First-principles data

formula  symmetry  observed  functional  cell volume per atom [A^3/atom]
La2AcIn  Cmcm  -  r2SCAN+rVV10  34
LiCuTeBr6  R3  -  r2SCAN+D4  28
Y(NH₂)₃ (yttrium triamide)  R3̄  -  r2SCAN+D3  10
Rb2GeS3  C2/m  volume = 30.40 Å³/atom (296 K, diffraction)  DFT-r2SCAN  31
Y3Os2Ge3  Cmcm  -  DFT-r2SCAN  20
SrN (strontium mononitride)  C2/m  -  rev-vdW-DF2  21
BaZn₃Sb₃  C2/m  -  DFT-r2SCAN  29
Ti₅AlC₃H  P3m1  -  r2SCAN+rVV10  12
Lu3Ir3H  Pmmm  -  r2SCAN+rVV10  16
LaNiAl₄Ge₂  R3̄m  -  DFT-r2SCAN  19
Y₃RhAu  R3  -  DFT-r2SCAN  25
Cd₃BeTe₄  P4̄3m  -  DFT-r2SCAN  32
LiLa₂N₆  C2/m  -  DFT-r2SCAN  15
CaAlSn  P3m1  -  DFT-r2SCAN  27
Li₂BaAs₂  I4/mmm  -  r2SCAN+rVV10  22
Ca3SiO  P63/mmc  Ca3SiO (Pnma): volume = 20.98 Å³/atom (diffraction)  DFT-HSE06  21